Computed values

Crystal; Space group; Case; measured; Method; Remark; Result
ordered Ca0.25Sr0.75S; P4/mmm, tetragonal; -; -; PBEsol; -; static dielectric constant 12.4
LaAl4; I4/mmm, tetragonal; on the lattice of Mg4La; -; HSE06; -; computed band gap 0.00 eV
ordered Ta5Mo0.5W0.5; C2/m, monoclinic; -; -; EAM (force field); without LO-TO splitting; highest zone-center phonon 201 cm⁻¹
Pt3Ir6ZrHf2; C2/m, monoclinic; -1.5% biaxial strain in the (001) plane; -; HSEsol; -; volume 14.8 Å³ per atom
AlLuLa2O6; P21/c, monoclinic; on the lattice of La2LuScO6; -; r2SCAN; without LO-TO splitting; highest zone-center phonon 597 cm⁻¹
Sn2Co; Fm-3m, cubic; -1% biaxial strain in the (001) plane; -; PBEsol; -; "density of states within about 0.2 eV of the Fermi level 0.560 states/eV per atom; mean Fermi velocity 5.741 10⁵ m/s; energy relative to the unstrained cell 2.412 meV/atom; mean in-plane stress, positive in tension -2.003 GPa"
Heusler GaNi2Zr; -; -; -; WC; -; "density of states within about 0.2 eV of the Fermi level 0.796 states/eV per atom; mean Fermi velocity 3.252 10⁵ m/s"
TaNiGe; P63mc; -; -; r2SCAN; -; "density 12.04 g/cm³; mean distance to the nearest neighbour 2.467 Å; lattice constant a 4.091 Å; lattice constant c 5.941 Å; mean distance from the Ta site to its 14 nearest neighbours 2.830 Å"
ordered Ga0.5Al0.5BN2; Cm, monoclinic; -; -; SevenNet-l3i5 (machine-learned potential); -; "shear modulus (Hill average) 96.09 GPa; Young's modulus (Hill average) 255.8 GPa; Poisson's ratio (Hill average) 0.331; Vickers hardness (empirical estimate) 14.51 GPa; longitudinal speed of sound in a polycrystal 9.413 km/s; transverse speed of sound in a polycrystal 4.730 km/s"
Ag2SrSiS4; I222, orthorhombic; -; -; MVS; -; electron effective mass 0.33 electron masses
ZnNbSc2; P4/mmm, tetragonal; -; -; LDA; -; "density of states within about 0.2 eV of the Fermi level 0.983 states/eV per atom; mean Fermi velocity 2.697 10⁵ m/s"
SnPbTe2; P4/mmm; -; -; HSE06; -; computed band gap 0.33 eV
tetragonal GeP; -; -; -; PBEsol; -; "resistivity times mean free path, ρλ (in the basal plane) 7.791 10⁻¹⁶ Ω m²; resistivity times mean free path, ρλ (along c) 56.69 10⁻¹⁶ Ω m²"
ordered Mg0.5Hg0.5S; P-4m2, tetragonal; -1% uniaxial strain along [100]; -; PBEsol; -; "energy relative to the unstrained cell 0.366 meV/atom; uniaxial stress, positive in tension -0.486 GPa"
MoTa4; R-3m, rhombohedral; -; -; r2SCAN+rVV10; -; volume 17.3 Å³ per atom
zinc-blende MgSe; F-43m, cubic; +0.75% biaxial strain in the (111) plane; -; PBEsol+D3(BJ); -; volume 25.5 Å³ per atom
BaSb2O6; P4/mmm; +2% biaxial strain in the (001) plane; unstrained BaSb2O6 (P-31m): volume = 15.59 Å³/atom (294 K, diffraction); MS1; -; volume 14.7 Å³ per atom
ZrBa2GeO6; Fm-3m, cubic; -; -; PET-OMAD-S (machine-learned potential); -; volume 13.1 Å³ per atom
AuPdO2; R-3m, rhombohedral; on the lattice of PdGaO2; -; r2SCAN; -; "mean distance to the nearest neighbour 1.898 Å; mean distance from the Au site to its 6 nearest neighbours 2.071 Å"
ZrVS3Te; P3m1, trigonal; -; -; HSE03; -; computed band gap 0.00 eV
Cu2AgAsTe4; I-42m, tetragonal; -0.8% biaxial strain in the (001) plane; -; PET-OMAD-S (machine-learned potential); -; volume 27.4 Å³ per atom
zinc-blende BeS; F-43m; -0.5% biaxial strain in the (111) plane; -; QSGW; -; computed smallest direct gap 7.860 eV
Pd6Ge2Si; P-62m, hexagonal; -; -; MACE-MPA-0 (machine-learned potential); -; "elastic constant C44 73.78 GPa; Poisson's ratio (Hill average) 0.357; longitudinal speed of sound in a polycrystal 4.784 km/s; transverse speed of sound in a polycrystal 2.253 km/s; elastic Debye temperature 305.6 K"
monoclinic Ga2O3; -; -; bulk modulus = 202 GPa (β); r2SCAN; -; bulk modulus 184 GPa